Calculated properties

orthorhombic strontium orthogermanate (Sr₂GeO₄) in Ama2, orthorhombic by DFT (PBEsol) → atomic volume 15 A^3/atom
MgFe2O3 in C2/m by r2SCAN meta-GGA (remark: not the ground state) → largest atomic spin magnetic moment 3.493 μB
tetragonal vanadium monoboride (VB) in I4₁/amd, tetragonal by rSCAN → electronic density of states near the Fermi level (within about 0.2 eV) 0.329 states/eV per atom, total energy with respect to the Cmcm structure 10.97 meV atom⁻¹
NbAu4 in Fmmm by r2SCAN meta-GGA → atomic volume 18 A^3/atom
rhombohedral ordered Cd₀.₆Hg₀.₄S in R3m, rhombohedral, -1% uniaxial strain along [0001] by PBEsol+D3 → strain energy 0.425 meV atom⁻¹, tension-positive uniaxial stress -0.549 GPa
Ta2CrCo3 in R-3m by r2SCAN meta-GGA (remark: doubtful: the cells may be in different spin or electronic states, so their differences needn't come from the stated change) → highest Γ-point phonon frequency of the simulation cell 351.6 cm⁻¹
monoclinic Sn₃WSSe₇ in Pm, monoclinic by HISS → calculated E_gap 0.0 eV
orthorhombic antimony sulfide (Sb₂S₃) in Fdd2, orthorhombic by DFT (PBEsol) → frequency of the lowest Γ-point optical mode (negative values denote imaginary frequencies) -66.31 cm⁻¹
rhombohedral BaV₂As₂O₁₁ in R-3m, rhombohedral by r2SCAN meta-GGA → formation energy per atom -2.1 eV/atom
monoclinic ordered ScOI₀.₂₅Br₀.₇₅ in Cm, monoclinic by r2SCAN+D3(BJ) → D_calc 4.115 g/cc, average nearest-neighbor distance ⟨d_NN⟩ 2.349 Å, lattice parameter a 18.50 Å, b 3.771 Å, unit-cell parameter c 7.084 Å, angle between the a and c axes of the conventional cell 94.53 °
triclinic Ca₂LaRuO₆ in P-1, triclinic by MS-B86bl (remark: not the ground state) → atomic volume 14 A^3/atom
triclinic ordered BaZn₀.₇₅Hg₀.₂₅As in P1, triclinic by r2SCAN meta-GGA (remark: without LO-TO splitting) → highest optical phonon frequency at Γ 174 cm⁻¹
triclinic Al₂Sn₂Si₂O₁₁ in P-1, triclinic by SCAN+rVV10 (remark: doubtful: the cell and its end members may not have kept one structure) → E_mix (ref. Al₂Si₄O₁₁ and Al₂Sn₄O₁₁, both P-1) 153.8 meV atom⁻¹
rhombohedral Lu₂SbTe in R3m, rhombohedral, on the lattice of Y2SbTe by r2SCAN meta-GGA → product of resistivity and electron mean free path in the ab plane 18.71 10⁻¹⁶ Ω m², (ρλ)_c 90.31 10⁻¹⁶ Ω m²
CsRbTlInO4 in P2/m by r2SCAN meta-GGA → CBM effective mass 0.31 m_e
rock salt yttrium mononitride, +3% uniaxial strain along [001], other dimensions held by QSGW → calculated minimum direct band gap 1.916 eV [lab value: unstrained YN (Fm-3m): smallest direct gap 1.45 eV (powder, optical absorption edge)]
orthorhombic Ti₄CN₃ in Cmmm, orthorhombic by r2SCAN+SOC → electronic density of states near the Fermi level (within about 0.2 eV) 0.362 states/eV per atom
cubic TaW₂Ru in F-43m, cubic by DFT (PBEsol) → Poisson's ratio (Voigt–Reuss–Hill average) 0.317, longitudinal sound velocity v_l (polycrystalline) 5.161 km s⁻¹, transverse sound velocity v_t of the polycrystalline aggregate 2.671 km s⁻¹, Debye temperature Θ_D from the average sound velocity 356.4 K
tetragonal VNi₂Si₂ in I4/mmm, tetragonal by HSE12s (remark: doubtful) → atomic volume 13 A^3/atom
Heusler FeCo2Ge in Fm-3m, +1.6% uniaxial strain along [111], other dimensions held by r2SCAN meta-GGA → electronic density of states near the Fermi level (within about 0.2 eV) 0.155 states/eV per atom, average Fermi velocity 9.790 10⁵ m/s, degree of spin polarisation around E_F 98.78 %, largest atomic spin magnetic moment 3.150 μB, strain energy 3.403 meV atom⁻¹, tension-positive uniaxial stress 5.732 GPa
Fe3Zn in Cmmm by DFT (PBEsol) (remark: doubtful) → electronic density of states near the Fermi level (within about 0.4 eV) 1.021 states/eV per atom, degree of spin polarisation around E_F -2.99 %, largest atomic spin magnetic moment 1.798 μB
SrZrPt2Zn2 in P-3m1 by r2SCAN meta-GGA → electronic density of states near the Fermi level (within about 0.2 eV) 0.635 states/eV per atom, directionally averaged bare plasma frequency 4.621 eV, bare in-plane plasma frequency ω_p,ab 5.392 eV, unscreened plasma frequency along c 2.432 eV, ρ_0λ averaged over transport directions 13.04 10⁻¹⁶ Ω m², product of resistivity and electron mean free path in the ab plane 10.04 10⁻¹⁶ Ω m²
tetragonal Na₂HgSnSe₄ in I-4, tetragonal by N12 (remark: doubtful) → average high-frequency dielectric constant 5.887, directionally averaged long-wavelength refractive index 2.426
ZrVBi in I4/mmm by r2SCAN meta-GGA → frequency of the lowest Γ-point optical mode (negative values denote imaginary frequencies) 77.64 cm⁻¹